DFT results

Within r2SCAN+D3(BJ), Mo2VReS8 (Pmm2) (+2.4% biaxial strain parallel to (010)) is found to have a cell length a of 3.260 Å, a b of 11.83 Å, a length of lattice vector c of 5.620 Å, a ρ_calc of 5.252 g/cm3, an average distance from each atom to its closest neighbor of 2.383 Å and a shortest center-to-vertex distance in the Mo coordination polyhedron of 2.402 Å.

Within PBEsol, TiO2 (Fd-3m) (+3% biaxial strain in the (001) plane) (remark: without LO-TO splitting) is found to have a top zone-centre optical mode of 973 cm^-1. Measurements on unstrained TiO2 (rutile, P42/mnm) find a highest zone-centre phonon of 826 cm⁻¹ (Raman).

hexagonal close-packed lutetium was studied in PBEsol, where its ρ_calc equals 10.56 g/cm3, its average distance from each atom to its closest neighbor equals 3.335 Å, its cell length a equals 3.444 Å, its length of lattice vector c equals 5.354 Å and its average Lu-site bond length (12 nearest neighbors) equals 3.390 Å. Experimentally, it has a density of 9.841 g/cm³ (298 K) and a = 3.5, c = 5.5 Å (293 K).

Within HSE06@PBE, SiGe2N4 (P21/m) (biaxially strained by +1.5% in the (001) plane, cell otherwise fixed) is found to have a computed smallest direct gap of 4.200 eV.